First-principles data

DFT (r2SCAN) gives a neutral vanadium monovacancy (site 1 of 2) in Na2SVO4F3 [P-1] (44-atom supercell) an average outward displacement of the defect's nearest neighbors of 0.444 angstrom and a maximum host-atom displacement of 1.006 angstrom.
hybrid DFT (HSE06) gives neutral Se on the Mo site in MoW3Se4Te4 [P-6m2] (48-atom supercell) a calculated widest DOS gap near the Fermi level EF of 0.328 eV, a calculated HOMO-LUMO gap of 0.283 eV, a net spin magnetic moment per cell of 0.001 μB and a maximum spin magnetic moment on a single atom of 0.010 μB.
DFT-PBEsol predicts that Mn3Ge2 [R-3m] has an electronic density of states near the Fermi level (within about 0.4 eV) of 0.979 states/eV per atom, a spin polarization near the Fermi level of 42.12 % and a maximum spin magnetic moment on a single atom of 1.035 μB.
EAM (force field) gives intermetallic Ti3NiAgAl [I4/mmm] a compression modulus of 98 GPa.
DFT-PBEsol gives an Au-for-Zn substitution in intermetallic TaNi6Zn [P-6m2] (sublattice concentration 1/6) a ΔE_sub of 0.92 eV.
DFT (r2SCAN) predicts that a neutral Ga interstitial in intermetallic Zr4AuGa [P4/mcc] (24-atom supercell) has an electronic density of states near the Fermi level (within about 0.4 eV) of 0.934 states/eV per atom.
DFT (r2SCAN) gives HfNbC (hafnium niobium carbide) [Cm] (remark: doubtful: the cell and its end members may not have kept one structure) a Nb2C–Hf2C mixing energy (P-3m1 endmembers as reference) of 15.68 meV/atom.
DFT-PBEsol predicts that the (101) surface of HfSb2 [I4/mcm] (9.0 Å film) has an E_vac − EF of 4.75 eV.
DFT-PBEsol predicts that the (11-20) surface of GdCuO2 [R-3m] (3.6 Å film) has a mean nearest-neighbour distance of 1.866 angstrom, a film thickness t from the outermost nuclear positions of 1.822 angstrom and a closest atom–atom distance of 1.777 angstrom.
DFT-PBEsol gives ordered FrBr0.4I0.6 (110) [C2/m] (thickness t = 15.2 Å) a surface formation energy of 0.18 J/m2.
DFT (r2SCAN) gives the (100) surface of LiGdO2 [Pnma] (11.3 Å film) (remark: doubtful: it includes the strain energy of another functional's geometry) a surface formation energy of 1.30 J/m2.
vdW-DF3-opt1 predicts that the (100) surface of CaRuAsF [P4/nmm] (8.1 Å film) (remark: doubtful: it includes the strain energy of another functional's geometry) has a surface formation energy of 1.44 J/m2.
HISS+SOC predicts that the (110) surface of MgCu2SnSe4 [Pmn21] (10.6 Å film) has a calculated energy gap of 1.97 eV.
DFT (r2SCAN) predicts that Al2GaBP4 (11-20) [P3m1] (thickness t = 5.5 Å) has an electron affinity (EA) of 4.76 eV.
DFT (r2SCAN) gives a Co-for-Ni substitution in marcasite-type NiSe2 [Pnnm] (sublattice concentration 1/8) a ΔE_sub of -0.04 eV.
WC gives La5NS4 [I4/mmm] an electronic density of states near the Fermi level (within about 0.2 eV) of 0.454 states/eV per atom.
DFT-PBEsol gives an As-for-Se substitution in MgAl2Se4 (magnesium aluminum selenide) [I-42m] (sublattice concentration 1/20) a net spin magnetic moment per cell of 1 μB and a maximum spin magnetic moment on a single atom of 0.347 μB.
MACE-MPA-0 (machine-learned potential) gives TiZrHfSiO8 [I-4] a volume of 10.6 Å³/atom.
DFT-PBEsol predicts that a neutral O interstitial in Cd7ZnSe5Te3 [P3m1] (48-atom cell) has a calculated HOMO-LUMO gap of 0.172 eV.
DFT (LDA) gives ThTi2O6 (thorium titanium oxide) [C2/m] (remark: doubtful: it includes the strain energy of another functional's geometry) a formation energy per atom of -3.72 eV per atom. As measured, it has a formation enthalpy of -3097 kJ/mol, or -3.566 eV/atom (298 K, oxide melt drop solution calorimetry).
WC predicts that the (100) surface of Ca2MgNi2 [Immm] (6.2 Å film) has a surface formation energy of 1.26 J/m2.
DFT-PBEsol predicts that a Ga-for-Nb substitution in intermetallic NbIr [P4/mmm] (sublattice concentration 1/16) has a ΔE_sub of 0.29 eV.
DFT-PBEsol gives a neutral V vacancy (16-fold site) in V5Cr [P63/mmc] (36-atom cell) an electronic density of states near the Fermi level (within about 0.4 eV) of 1.004 states/eV per atom.
SevenNet-l3i5 (machine-learned potential) gives the (100) surface plane of BaNiZnAs2 (barium nickel zinc arsenide) [I-4m2] (thickness t = 8.2 Å) a surface formation energy of 0.35 J/m2.
hybrid DFT (HSE06) predicts that an In-for-Ge substitution in KGeH3 [P21/m] (sublattice concentration 1/6) has a ΔE_sub of 1.20 eV.
r2SCAN+D4 gives a neutral Sb monovacancy (site 4 of 8) in ordered In0.875Al0.125Sb [P1] (32 atoms per supercell, pure elements as reference) (remark: doubtful) a formation energy of 3.00 eV.
HISS gives In2Hf4BN (10-10) [P-3m1] (thickness t = 11.5 Å) a calculated energy gap of 0.00 eV.
DFT-PBEsol gives Ca4Ag16BiSb3 (calcium silver bismuth antimonide) [P-43m] a compression modulus of 81 GPa.
DFT (r2SCAN) predicts that a Sn-for-Al substitution (site 1 of 3) in intermetallic RuCu4Al10 [I4/mmm] (sublattice concentration 1/20) has a ΔE_sub of 0.58 eV.
DFT (LDA) gives the (001) surface plane of ZrSnO4 (zirconium tin oxide) [C2/c] (thickness t = 7.6 Å) (remark: doubtful: it includes the strain energy of another functional's geometry) a surface formation energy of 1.46 J/m2.
r2SCAN+rVV10 gives Mn substituting for Ti in HfTiIr4Zn2 [P4/mmm] (1 in 4) a spin polarization near the Fermi level of 41.14 %, a net spin magnetic moment per cell of 3.657 μB and a maximum spin magnetic moment on a single atom of 3.690 μB.
hybrid DFT (HSE06) gives a (101) film of intermetallic TaAl6 (parent-cubic {771} orientation, with a thickness of about 8 Å) an electronic density of states near the Fermi level (within about 0.2 eV) of 0.436 states/eV per atom.